InGaSeTe in R3m, (0001)-plane biaxial strain: +1.2%
functional: RPBE+D3
computed bandgap energy: 0.23 eV

LuAgZnP2 in P3m1, under uniaxial strain of +1% in the [0001] direction
functional: rSCAN
computed bandgap energy: 0.68 eV

HfTi2TaO8 in Pm, fixed HfTi2VO8 cell
functional: HSE06
computed bandgap energy: 0.00 eV

VAsCl in Amm2, (100)-plane biaxial strain: -4.5%
functional: r²SCAN+rVV10
computed bandgap energy: 0.00 eV

K4PbI6 in Pbam, under uniaxial strain of +3% in the [001] direction
functional: LDA
computed bandgap energy: 2.90 eV

niobium oxide diiodide in C2
functional: r²SCAN+rVV10
computed bandgap energy: 1.05 eV
experimental value: NbOI2 (C2): optical gap 1.74 eV (nanostructure, 100 nm, optical absorption)

MgZnSeTe in Pmm2
functional: r2SCAN
computed bandgap energy: 1.83 eV

Al2SeS in P3m1, P3m1 order with 33% unlike pairs
functional: HSE06@PBE
computed bandgap energy: 2.07 eV